DFT results

HSE06 predicts that Ba3Lu4O9 (R32) has a computed least direct gap of 4.70 eV. Measurements on Ba3Lu4O9 (R3) find a band gap of 5.64 eV (powder, diffuse reflectance). HSE06 gives SbAs3Te6 (P2_1/m) a computed least direct gap of 0.77 eV. HSE06 gives lanthanum dititanate (Cmc2_1) a computed least direct gap of 4.54 eV. Measurements on La2Ti2O7 (monoclinic perovskite, P21) find a band gap of 3.8 eV. r²SCANh predicts that MgBe2Te3 (Cc) has a computed least direct gap of 3.27 eV, a computed band gap with spin-orbit coupling of 2.66 eV, a density of 4.54 g/cm³ and an energy above competing phases of 46 meV/atom. HSE06 predicts that Cs2SiAs2 (Ibam) has a computed least direct gap of 2.11 eV. HSE06 predicts that ZnIn2SnO6 (R3) has a computed least direct gap of 3.07 eV, a density of 7.03 g/cm³ and an energy above competing phases of 45 meV/atom. r²SCAN+U gives Bi2FeGaO6 (P1) a computed least direct gap of 2.55 eV and a computed band gap with spin-orbit coupling of 2.30 eV. HSE06 predicts that Ba3Ga3N5 (C2/c) has a computed least direct gap of 2.59 eV. HSE06 gives lead(IV) sulfide (Fd-3m) a computed least direct gap of 1.10 eV. HSE06+D3 gives ilmenite sodium bismuthate a computed least direct gap of 3.01 eV, a density of 6.80 g/cm³ and an energy above competing phases of 13 meV/atom. Experiment gives it a density of 6.5 g/cm³ (given as relative density). HSE06 predicts that AgZnGaSe3 (Cm) has a computed least direct gap of 1.10 eV, a computed band gap with spin-orbit coupling of 1.05 eV, a density of 5.42 g/cm³ and an energy above competing phases of 21 meV/atom. r²SCAN+U predicts that cubic lutetium pyrogermanate has a computed least direct gap of 4.45 eV. HSE06 predicts that chalcopyrite lithium indium telluride has a computed least direct gap of 2.29 eV, a density of 4.72 g/cm³ and an energy above competing phases of -44 meV/atom. Measurements on LiInTe2 (I-42d) find a band gap of 1.46 eV (chalcopyrite) and a density of 4.87 g/cm³ (tetragonal). HSE06 predicts that cadmium metavanadate (C2/m) has a computed least direct gap of 4.29 eV, a density of 3.97 g/cm³ and an energy above competing phases of -16 meV/atom. When it is measured, the density is 4280 kg/m³. HSE06 predicts that B2CS (I-42d) has a computed least direct gap of 2.22 eV. HSE06 gives rhodium diarsenide (P2_1/c) a computed least direct gap of 0.75 eV and a computed band gap with spin-orbit coupling of 0.69 eV. As measured, it has an optical gap of 1.15 eV (powder, 298 K, diffuse reflectance) and an optical gap of 1.15 eV (300 K, direct). HSE06 gives åkermanite (dicalcium magnesium disilicate) a computed least direct gap of 6.77 eV. HSE06 gives arsenopyrite-type RuSbTe (P2_1/c) a computed least direct gap of 1.28 eV. When it is measured, the band gap is 0.5 eV. PBE0 predicts that Li2PbHfF8 (I-4) has a computed least direct gap of 8.13 eV, a density of 6.07 g/cm³ and an energy above competing phases of 6 meV/atom. r²SCAN+rVV10 gives Lu3AlO6 (P21/m) a computed least direct gap of 4.60 eV. HSE06 predicts that MgAl2GeN4 (Pmn2_1) has a computed least direct gap of 4.84 eV. r²SCANh gives Ga3BN4 (Cm) a computed least direct gap of 3.57 eV, a computed band gap with spin-orbit coupling of 3.57 eV, a density of 5.81 g/cm³ and an energy above competing phases of 275 meV/atom. HSE06 gives Cd4BeS5 (I-4) a computed least direct gap of 2.60 eV. r2SCAN gives orthorhombic dicalcium germanide a computed least direct gap of 0.60 eV.